We ran HSE06@PBE on a 2D form of SbNbC2 (remark: doubtful) and found that its ionization energy is 6.13 eV.

We ran LDA+U on tetragonal Li3CuO3 [P4_2/mnm, No. 136] and found that its volume is 9.3 Å³ per atom.

When monoclinic Ni3Sb2PCl [C2, No. 5] is calculated with rev-vdW-DF2, the density of states within about 0.4 eV of the Fermi energy is 0.519 states/eV per atom.

When rhombohedral Al2RuFeO6 [R3, No. 146] is calculated with PET-OMat-S (machine-learned potential), the volume is 9.9 Å³ per atom.

We ran DFT-PBEsol on trigonal Al2PAs [P3m1, No. 156] and found that its crystal density is 3.065 g/cm3, its average nearest-neighbor distance is 2.395 angstrom, its a-axis length is 3.934 angstrom, its c-axis length is 6.463 angstrom and its mean distance between the aluminum site and the 4 closest atoms is 2.414 angstrom.

When CuZn4As3 [P-6m2] is calculated with DFT-PBEsol, the volume is 17.5 Å³ per atom.

We ran SevenNet-0 (machine-learned potential) on trigonal CuAlO2 (copper aluminum oxide) [P3m1, No. 156] and found that its arithmetic mean of the Voigt and Reuss shear moduli is 25.08 GPa, its Hill Young's modulus EH is 70.24 GPa, its elastic stiffness constant C11 is 184.1 GPa, its elastic stiffness constant C12 is 106.9 GPa, its elastic stiffness constant C13 is 85.97 GPa and its elastic stiffness constant C33 is 144.2 GPa.

We ran GW (G0W0@PBE) on Al3P2As [P3m1] (+2.4% biaxial strain in the (0001) plane, other dimensions held) and found that its calculated band gap is 2.11 eV.

We ran DFT-PBE on cubic NaRbAu2 [Fm-3m, No. 225] (remark: without LO-TO splitting) and found that its highest Γ-point phonon frequency is 102 1/cm.

When tetragonal KLaTi2O6 [P4/mmm, No. 123] (cell parameters taken from KLaHf2O6) is calculated with DFT-r2SCAN, the calculated direct gap Eg,dir is 2.188 eV.

We ran DFT-PBE on tetragonal CuGe2Pb3O6 [P4mm, No. 99] and found that its max. atomic spin moment ms is 0.072 μ_B.

We ran DFT (LDA) on tetragonal AgIn2 [I4/mmm, No. 139] (at 0.5 GPa) and found that its volume is 20.9 Å³ per atom. In the lab, AgIn2 (I4/mcm) at ambient pressure shows a volume of 22.17 Å³/atom (diffraction).